Crystal & Space group & System & Functional & Remark & Result & observed \\
\hline
Ag1 Ba2 Cu1 F2 Te2 & P-4m2 & - & DFT (PBEsol) & - & calculated band gap 1.31 eV & - \\
ordered Mg$_{0.5}$Zn$_{0.5}$O & R3m & - & GW (G0W0 from HSE06) & - & calculated smallest direct gap 4.027 eV & Mg0.5Zn0.5O (alloy, P63mc): band gap 4.5 eV (film) \\
Ag1 Ge1 Rh2 & Fm-3m & - & SCAN & - & density of states within about 0.4 eV of the Fermi level 0.483 states/eV per atom & - \\
As3 Pd4 Sr2 & I-4m2 & (001) biaxial strain, ε$_∥$ = +1%, ε$_⊥$ = 0 & PET-OMat-S (machine-learned potential) & - & energy relative to the unstrained cell 2.155 meV/atom; mean in-plane stress, positive in tension 1.590 GPa & - \\
C$_6$H$_4$F$_8$N$_2$O$_6$ & P-1 & - & PET-OMat-S+D3(BJ) (machine-learned potential) & - & volume 11.3 Å³ per atom & volume 11.69 Å³/atom (293 K, diffraction) \\
Ba2SrCaSe3S & C2/m & C2/m order with 42% unlike pairs & optB88-vdW & doubtful: it includes the strain energy of another functional's geometry & energy of formation -2.19 eV per atom & - \\
PSF3 & Pmn21 & at 6 GPa & DD-r2SCANH & - & calculated smallest direct gap 8.426 eV & - \\
FePt2Ni & P4/mmm & - & DFT (PBEsol) & - & density 15.99 g/cm³; mean distance to the nearest neighbour 2.630 Å; lattice constant a 2.679 Å; lattice constant c 7.304 Å; mean distance from the Ni site to its 12 nearest neighbours 2.645 Å & density 15.39 g/cm³ (ferronickelplatinum, calculated from X-ray cell), a = 3.871, c = 3.635 Å (ferronickelplatinum) \\
Zr3PtS6Se2 & P3m1 & -3% biaxial strain in the (0001) plane & HSE06+D3 & - & strain normal to the (0001) plane 1.771 % & - \\
Ba2PbMnO6 & P-3m1 & spins parallel & SCAN0 & - & largest spin moment on one atom 2.959 μB & - \\
Al1 Lu2 O6 Y1 & R-3 & - & hybrid DFT (HSE06) & - & calculated band gap 5.63 eV & - \\
C4 Co1 Fe1 Mn2 & I-4 & -1.2% axial strain in the [001] direction & SOGGA & - & density of states within about 0.2 eV of the Fermi level 0.435 states/eV per atom; spin polarisation near the Fermi level -89.04 %; largest spin moment on one atom 0.712 μB & - \\
cobalt phosphosulfide & P2$_1$/c & - & hybrid DFT (HSE06) & - & volume 13.3 Å³ per atom & - \\
Mg2Co2Pb & P4/mbm & - & DFT (r2SCAN) & doubtful & volume 17.9 Å³ per atom & - \\
N1 Zr4 & Pm-3m & - & MS2 & - & calculated band gap 0.00 eV & - \\
Mo4 W3 & Fmm2 & at p = 2 GPa & DFT (r2SCAN) & - & longest distance from Mo to its first shell of neighbours 2.736 Å; change in volume -0.670 % & - \\